Benchmark for WO(SO4)2 (P21/c)

Volume. Calculations give 13.41 Å³/atom with r2SCAN+rVV10 and 14.56 Å³/atom with DFT (r2SCAN). In the lab it is 13.77 Å³/atom (153 K, diffraction).